Simulation summary

Crystal & Space group & Case & Functional & Remark & Result & experiment \\
\hline
TiHf2C2N & P3m1, trigonal & - & HSE06 hybrid DFT & - & density of states within about 0.4 eV of the Fermi level 0.158 states/eV per atom & - \\
Hf2Sb & I4/mmm & Cd substituting for Sb, 1 in 16 & vdW-DF2 & - & density of states within about 0.4 eV of the Fermi level 0.732 states/eV per atom & - \\
CaMn2I6 & P-31m, trigonal & selenium dopant on an iodine site (Se_I), 1 out of 18 & r2SCAN+rVV10 & - & substitution energy 1.6 eV & - \\
Sc2Rh6B & Fm-3m & - & r2SCAN meta-GGA & - & density of states within about 0.2 eV of the Fermi level 0.602 states/eV per atom & - \\
AgAu3Hg2O8 & P-1, triclinic & - & optB88-vdW & - & electron effective mass 1.40 m_e & - \\
Sr3Cu2In4 & C2/m & (110) surface, 17.2 Å film & vdW-DF3-opt2 & doubtful: the cells may differ in a second way, such as a distortion that only some of them made, so their differences needn't come from the stated change & work function 3.4 eV & - \\
Y9Al3N2 & P-3m1, trigonal & neutral aluminum vacancy (V_Al) (site 2 of 2), 28-atom host supercell, chemical potentials taken from the elemental phases & DFT (PBEsol) & - & formation energy 2.9 eV & - \\
Ni5SnGe & P4/mmm, tetragonal & silicon dopant on a germanium site (Si_Ge), 1 out of 4 & DFT (PBEsol) & - & substitution energy -0.8 eV & - \\
RbSb2 (110) surface & C2/m, monoclinic & 4.0 Å slab & mBEEF & - & work function 3.4 eV & - \\
hexagonal tungsten disilicide & - & strontium dopant on a tungsten site (Sr_W), 1 out of 9 & HSE06 hybrid DFT & - & calculated gap between filled and empty levels 0.000 eV & - \\
Nb3Ni & Pm-3n, cubic & neutral niobium vacancy (V_Nb), supercell of 32 atoms & DFT (PBEsol) & - & density of states within about 0.4 eV of the Fermi level 1.071 states/eV per atom & - \\
TbNiSb2 (100) surface & P4/nmm, tetragonal & 6.4 Å slab & DFT (PBEsol) & - & density of states within about 0.2 eV of the Fermi level 2.322 states/eV per atom; spin polarisation near the Fermi level -68.43 %; largest spin moment on one atom 5.846 μB & - \\
sodium ozonide & Imm2, orthorhombic & - & DFT-LDA & doubtful: it includes the strain energy of another functional's geometry & formation energy -0.8 eV/atom & - \\
Ba2HgAsBi (110) surface & Cmc2_1, orthorhombic & 9.2 Å slab & r2SCAN meta-GGA & - & electron affinity 1.8 eV & - \\
ZnCd5Se3TeS2 & Pm & - & r2SCAN meta-GGA & - & electron effective mass 0.11 m_e & - \\
ordered Rb0.5Na0.5MgBi & P4mm, tetragonal & - & B1WC & - & calculated band gap 0.8 eV & - \\
Mg4Ag6InHg & P2/m, monoclinic & - & r2SCAN meta-GGA & - & mean distance from Ag to its 14 nearest neighbours 3.073 Å & - \\
Zr3PdCu2Al3 & P-62m, hexagonal & gold dopant on a copper site (Au_Cu), 1 out of 12 & optPBE-vdW & - & density of states within about 0.4 eV of the Fermi level 0.578 states/eV per atom & - \\
YBO2Se (100) surface & Cmc2_1, orthorhombic & 5.6 Å slab & HSE06 hybrid DFT & - & surface energy 0.4 J/m2 & - \\
TaRu3IrCo3 & P-4m2, tetragonal & neutral cobalt vacancy (V_Co) (next to 4 Co, 4 Ir and 4 Ru), supercell of 32 atoms & r2SCAN+rVV10 & - & density of states within about 0.4 eV of the Fermi level 1.086 states/eV per atom & - \\
Ga2AlSb3 & P31m, trigonal & lead dopant on an aluminum site (Pb_Al), 1 out of 6 & r2SCAN meta-GGA & - & lattice constant a 7.575 Å; lattice constant c 7.174 Å; mean distance from the doped site to its 4 nearest neighbours 2.922 Å; change in volume per atom 2.304 % & - \\
ScCu4Ga3O8 & P2/m & Al substituting for Ga (site 3 of 3), 1 in 6 & r2SCAN+D3(BJ)-ATM & - & substitution energy -2.9 eV & - \\
Nb3In & Pm-3n, cubic & zirconium dopant on a niobium site (Zr_Nb), 1 out of 24 & BEEF-vdW & - & density of states within about 0.4 eV of the Fermi level 1.257 states/eV per atom & - \\
La2Pt4InSi3 & C222, orthorhombic & zinc dopant on a silicon site (Zn_Si) (4-fold site), 1 out of 9 & HSE06 hybrid DFT & - & density of states within about 0.4 eV of the Fermi level 0.417 states/eV per atom & - \\
copper gallium oxide & Pna2_1, orthorhombic & - & HSE06 hybrid DFT & - & calculated widest gap near the Fermi level 1.344 eV; calculated gap between filled and empty levels 1.344 eV & band gap 1.47 eV (powder, diffuse reflectance absorption edge) \\
SrPdZnGa2 (100) surface & I-4m2, tetragonal & 4.4 Å slab & DFT (PBEsol) & - & density of states within about 0.2 eV of the Fermi level 0.600 states/eV per atom & - \\
Hg5SeTe4 & Cm & - & DFT (PBEsol) & doubtful: it relaxed to a cell whose proportions differ from the given one's by over 8% & calculated band gap 0.0 eV & - \\
Gd3Pd3CdSn2 & Amm2 & - & DFT (PBEsol) & - & formation energy -0.9 eV/atom & - \\
RbMgCrBr6 & - & (11-20)-oriented film, thickness ≈ 10 Å, I substituted for the outermost Br & DFT (PBEsol) & - & electron affinity 5.5 eV & - \\
Y3Ir2In4 & P-6, hexagonal & gold dopant on an iridium site (Au_Ir) (next to 3 In and 6 Y), dopant: Au, 8.33% & r2SCAN meta-GGA & - & lattice constant a 7.773 Å; lattice constant c 3.897 Å; mean distance from the doped site to its 9 nearest neighbours 3.012 Å; change in volume per atom 0.478 % & - \\
beta-Al2TiO5 & Cmcm & Ru substituting for Al, 1 in 12 & B3PW91 & - & calculated widest gap near the Fermi level 2.603 eV; calculated gap between filled and empty levels 2.603 eV; net spin moment of the cell 1 μB; largest spin moment on one atom 0.814 μB & - \\
Sr3Cu2O7 & I4/mmm & Ba substituting for Sr (9-fold site), 1 in 12 & DFT (PBEsol) & - & density of states within about 0.4 eV of the Fermi level 0.589 states/eV per atom & - \\